Calculated properties

Compound, Space group, System, Functional, Remark, Mean atomic volume [Å³/atom], expt.
Y5CoHg4, P4/mmm, -, PET-OMat-S (machine-learned potential), -, 24.5, -
Au1 Nb1, "Pnma, orthorhombic", -, r2SCAN meta-GGA, -, 17.7, -
Ta5W3, R32, -, DFT (PBEsol), -, 17.2, -
Mn2SiGe, P21, +1.6% biaxial strain in the (001) plane, r2SCAN meta-GGA, doubtful, 12.9, -
Al2 La3 O9 Ti1, "P-3m1, trigonal", P = 12 GPa, DFT (PBEsol), -, 10.6, -
Cr1 Na1 Se2, "P-3m1, trigonal", P = 4.5 GPa, WC, -, 18.9, "Cr1 Na1 Se2 (R-3m) at ambient pressure: volume 20.34 Å³/atom (4 K, diffraction)"
tetragonal strontium hafnium oxide, "I4/mcm, tetragonal", uniaxial [110] strain of +0.75%, DFT (PBEsol), -, 13.5, -
Ba3GeO, Pm-3m, -, DFT (PBEsol), -, 30.4, -
Rh2Sn3Pb, Fmm2, -, PET-OMat-S (machine-learned potential), -, 20.9, -
Au1 Cu1 Pd6, "P4/mmm, tetragonal", -, MACE-MPA-0 (machine-learned potential), -, 15.4, -
C2H7N3O2, "P-1, triclinic", P = 1 GPa, r²SCAN+D4, -, 7.4, "C2H7N3O2 (P-1) at ambient pressure: volume 7.98 Å³/atom (293 K, diffraction)"
cubic Hf3N4, I-43d, -1.5% biaxial strain in the (110) plane, rMS-RPBEl, -, 10.5, unstrained Hf3N4 (I-43d): volume 10.75 Å³/atom (diffraction)